With hybrid DFT (HSE06), we obtain for tetragonal ZnCu2Ag [P4/mmm] a mean atomic volume of 14.0 Å³ per atom. As measured, KAuCl4 (P21/c) has a volume of 27.61 Å³/atom (diffraction). Calculations on monoclinic potassium tetrachloroaurate(III) [P2_1/c] with DFT (LDA) yield a mean atomic volume of 24.9 Å³ per atom. Calculations on trigonal ZnHfN2 [P3m1] with DFT (PBEsol) yield a mean atomic volume of 11.8 Å³ per atom. With hybrid DFT (HSE06), we obtain for orthorhombic K2MgIBr3 [Immm] (at a pressure of 1.5 GPa) a mean atomic volume of 33.8 Å³ per atom. Calculations on Ag8Pb [I4/mmm] with DFT (PBEsol) yield a mean atomic volume of 17.8 Å³ per atom. Calculations on orthorhombic Al3Ga4N4As3 [Imm2] with MACE-MPA-0 (machine-learned potential) (remark: doubtful: it relaxed to a cell whose proportions differ from the given one's by over 8%) yield a mean atomic volume of 15.7 Å³ per atom. Calculations on triclinic Mg4CdHgTe6 [P1] with hybrid DFT (HSE06) yield a mean atomic volume of 34.2 Å³ per atom. Calculations on orthorhombic Zn3SeTe2 [C222] ((001)-plane biaxial strain: +1.5%) with DFT (r2SCAN) yield a mean atomic volume of 24.6 Å³ per atom. With HISS+SOC, we obtain for trigonal ordered Cd0.375Zn0.625S0.75Te0.25 [P3m1] a mean atomic volume of 23.8 Å³ per atom. Calculations on orthorhombic MgZr6Al [Cmmm] (ordered Cmmm structure) with PET-OMAD-S (machine-learned potential) yield a mean atomic volume of 20.9 Å³ per atom. With hybrid DFT (HSE06), we obtain for monoclinic La6AgAuO12 [C2/m] ((001)-plane biaxial strain: -3%) a mean atomic volume of 15.0 Å³ per atom. With hybrid DFT (HSE06), we obtain for orthorhombic MoRh5 [Cmmm] a mean atomic volume of 13.7 Å³ per atom. With PET-MAD-S 1.6 (machine-learned potential), we obtain for TiZr3C3 [R3m] a mean atomic volume of 14.3 Å³ per atom. Calculations on monoclinic Co3IrGe4 [C2/m] with hybrid DFT (HSE06) yield a mean atomic volume of 13.7 Å³ per atom. Experiment gives Ba3V2O8 (R-3m) a volume of 15.70 Å³/atom (diffraction). With DFT (r2SCAN), we obtain for monoclinic barium orthovanadate [C2/m] a mean atomic volume of 15.9 Å³ per atom. With SCAN+rVV10, we obtain for monoclinic MnPdSeS3 [Cm] (ε_[010] = +0.8%, uniaxial) a mean atomic volume of 19.2 Å³ per atom. Calculations on tetragonal V3Ta2Al [P4/mmm] with TM yield a mean atomic volume of 15.1 Å³ per atom. With MACE-MPA-0 (machine-learned potential), we obtain for cubic LaNbCo4 [F-43m] a mean atomic volume of 14.5 Å³ per atom. Calculations on monoclinic CuSnO2 [C2/m] with r²SCAN+D3(BJ) yield a mean atomic volume of 16.5 Å³ per atom. Calculations on Pt2Pd3Si4 [P3m1] (at 2.5 GPa) with r²SCAN+D3(BJ)-ATM+SOC yield a mean atomic volume of 15.7 Å³ per atom. Calculations on MgZnO2 [I-42d] (-0.75% biaxial strain in the (001) plane) with rigid-ion Morse (force field) yield a mean atomic volume of 11.9 Å³ per atom. With hybrid DFT (HSE06), we obtain for tetragonal Ni7Pd9 [I4/mmm] (remark: doubtful) a mean atomic volume of 13.9 Å³ per atom. With DFT (PBEsol), we obtain for orthorhombic ordered MgSe0.5Te0.5 [Pmn2_1] (Pm ordering, 50% unlike pairs) a mean atomic volume of 29.5 Å³ per atom. Calculations on trigonal ordered Cd0.5Hg0.5S0.25Se0.75 [P3m1] with WC yield a mean atomic volume of 27.7 Å³ per atom.